formula, space group, system, method, volume [Å³ per atom], expt.
cubic C3 La4, I-43d, -, HISS, 22.0, -
monoclinic Mn3 Sc2 Sn1, C2/m, -, PBEsol, 15.3, -
tetragonal Ag1 Co2 Ta1, P4/mmm, -, PBEsol, 13.5, -
rutile SnO2, -, -, WC, 12.6, volume = 11.91 Å³/atom (diffraction)
orthorhombic Ba2 Mg1 S4 Sr1, Cmmm, -, r2SCAN, 28.6, -
HfZr2In9, Fmmm, -, PBEsol, 21.7, -
cubic Ba1 Mg1 Mo1 O6 Sr1, F-43m, at 5 GPa, CHGNet 0.3.0 (machine-learned potential), 12.8, -
orthorhombic Ge1 Pt5 Si3, Amm2, -, PBEsol, 15.3, -